{"formula": "Ge2PBr", "case": "2D form, uniaxially strained by +2.4% along a shortest lattice vector", "xc": "HSE06@PBE", "conduction band minimum below the vacuum level [eV]": 4.35}
{"formula": "Ga2AlAs3", "sg": "Imm2", "case": "under uniaxial strain of -0.8% in the [010] direction", "xc": "GGA-PBEsol", "CBM effective mass [m_e]": 0.04}
{"formula": "TiZrC2", "sg": "P6_3mc", "xc": "PET-OMat-S (machine-learned potential)", "bulk modulus B [GPa]": 149}
{"formula": "LaV2F11", "sg": "I4/mcm", "xc": "r²SCAN", "net magnetization [Bohr magnetons per atom]": 0.14}
{"formula": "Pb2ZrTiO6", "sg": "Pmm2", "case": "+2% (010) biaxial strain, out-of-plane dimension fixed", "xc": "LDA", "E(ε) − E(0) [meV atom⁻¹]": 8.654, "half-trace of the in-plane stress tensor (compression negative) [GPa]": 4.951}
{"formula": "GeTiO3", "sg": "P4mm", "xc": "GLLB-SC", "directionally averaged hole effective mass (harmonic mean) [m_e]": 0.699}
{"formula": "Ta3W2Cr3N4", "sg": "P4mm", "case": "under 6 GPa pressure", "xc": "GGA-PBE", "V/N [Å3/atom]": 11.2}
{"formula": "1T-HfS2", "sg": "P-3m1", "xc": "GW (G0W0 from PBEsol)", "calculated bandgap [eV]": 1.68, "measured": "band gap = 1.96 eV (1T octahedral layered)"}
{"formula": "WMoRuB2", "sg": "Cmmm", "xc": "GGA-PBEsol", "density ρ [g/cc]": 12.24, "average nearest-neighbor distance [Å]": 2.160, "a-axis lattice constant [Å]": 8.350, "lattice constant b [Å]": 8.362, "lattice constant c [Å]": 3.128, "average distance from the Ru site to its 4 nearest neighbors [Å]": 2.382}
{"formula": "CoZn", "sg": "P-6m2", "xc": "SCAN", "average DOS within approximately ±0.2 eV of the Fermi level [states/eV per atom]": 0.626, "average electron speed at the Fermi level [10⁵ m/s]": 4.330, "degree of spin polarisation around EF [%]": -61.30, "maximum spin magnetic moment on a single atom [Bohr magnetons]": 1.825}
{"formula": "GaP", "sg": "P6_3/mmc", "xc": "rVV10", "remark": "without LO-TO splitting", "highest optical phonon frequency at Γ [1/cm]": 430, "measured": "GaP (F-43m): highest zone-centre phonon = 364.2 cm⁻¹ (far-infrared ellipsometry)"}
{"formula": "NiAuSn8", "sg": "C222", "case": "+2% (001) biaxial strain, out-of-plane dimension fixed", "xc": "SevenNet-l3i5 (machine-learned potential)", "E(ε) − E(0) [meV atom⁻¹]": 5.506, "half-trace of the in-plane stress tensor (compression negative) [GPa]": 1.640}